Calculated properties

Crystal & Space group & Theory & net magnetization [μB per atom] & experiment \\
\hline
CsVAsPS7 & P1 & DFT (r2SCAN) & 0.18 & - \\
NaCrSe2 (sodium chromium selenide) & R3m & hybrid DFT (HSE06) & 0.75 & NaCrSe2 (R-3m): saturation moment per atom 0.75 μB (single crystal, in a saturating field, 2 K, SQUID magnetometry) \\